Simulation summary

| Formula | Symmetry | Case | Theory | Volume [Å³/atom] | experiment |
|---|---|---|---|---|---|
| Ni₄SiGe₃ | Pm | +1% equibiaxial strain in (001) | PBE | 13 | - |
| InAl₃O₆ | R3 | - | PBEsol | 9 | - |
| TiSiCSn | Pmm2 | - | PBEsol | 17 | - |
| Cr₂PSi | P6̄m2 | - | PBE | 12 | - |
| Ge5Si7 | P3m1 | -1% uniaxial strain along [1-100] | Tersoff (force field) | 21 | - |
| CdGeS₂ | I4/mcm | - | LDA | 23 | - |
| Mo₆PbS₈ Chevrel phase | - | - | PBE | 19 | volume = 18.63 Å³/atom (diffraction) |
| ErVB₄ | Pbam | - | PBE | 10 | volume = 9.90 Å³/atom (293 K, diffraction) |
| WSiC₂ | P3m1 | - | PBEsol | 11 | - |
| Co₄Hf₄Si₇ | I4/mmm | -2% equibiaxial strain in (001) | PET-MAD-S 1.6 (machine-learned potential) | 13 | - |
| α-MgCl₂ | - | under 2 GPa | r²SCAN+rVV10 | 21 | MgCl2 (R-3m) at ambient pressure: volume = 21.88 Å³/atom (diffraction) |
| Bi₂Sb₂Se₃STe₂ | Pm | - | PBE+D3(BJ) | 28 | - |
| Y₆ScAlN₈ | C2/m | - | SevenNet-l3i5 (machine-learned potential) | 14 | - |
| Fe₂Co₄PbSi | R3̄m | -1% equibiaxial strain in (0001) | PET-OMat-S (machine-learned potential) | 13 | - |
| Al2PAs | R3m | - | vdW-DF-cx | 22 | - |
| HT-clinoenstatite MgSiO₃ | - | +3% equibiaxial strain in (001) | rigid-ion Morse (force field) | 12 | unstrained MgSiO3 (Pbca): volume = 10.40 Å³/atom (diffraction) |